## VPS3 (C2/m)
r²SCAN+rVV10 results
D_calc: 3.07 g/cm^3
E_compound − E_competing phases: -42 meV per atom
cohesive energy of the solid: 4.33 eV per atom

## TlAu3Se2 (P-3m1)
HSEsol results
cell volume per atom: 26.7 Å3/atom

## SrCaBi (I4/mmm)
r²SCAN results
theoretical smallest direct gap: 0.46 eV

## Tl4Pb3Se3S2 (R-3m)
r²SCAN+rVV10 results
cell volume per atom: 29.7 Å3/atom

## CoMn2F6 (P-1)
r²SCAN+U results
cell volume per atom: 12.7 Å3/atom

## CaCr2O4 (P2/c)
r²SCAN+U results
D_calc: 4.22 g/cm^3
observed: CaCr2O4 (phase not stated): density = 4.8 g/cm³ (pycnometry)

## GaOCl (Pca2_1)
r²SCAN+D4 results
magnetization M: 0.00 μ_B/atom

## moncheite (PtTe2)
PBE results
cell volume per atom: 26.0 Å3/atom
observed: volume = 24.43 Å³/atom (diffraction)

## Rb2Pb(CO3)2 (R-3m)
r²SCAN results
shear modulus G: 16 GPa
Young's modulus E: 43 GPa

## Nb6Co16Ge7 (Fm-3m)
r²SCAN results
theoretical electronic band gap: 0.00 eV

## MnCr2O8 (P-3)
r²SCAN+U+rVV10 results
remark: the magnetic order is undecided
magnetization M: 0.27 μ_B/atom

## Ag3Au5Se2S2 (P2/m)
r²SCAN+rVV10 results
cell volume per atom: 22.3 Å3/atom

## YMn2ReO6 (P21)
r²SCAN results
theoretical smallest direct gap: 0.62 eV

## AcGeN (C2/m)
r²SCAN+rVV10 results
D_calc: 8.08 g/cm^3
E_compound − E_competing phases: 108 meV per atom
cohesive energy of the solid: 5.13 eV per atom

## Ta3WB3C (Cmcm)
PBE results
cell volume per atom: 11.1 Å3/atom

## 1144-type CsSrFe4As4
r²SCAN results
magnetization M: 0.00 μ_B/atom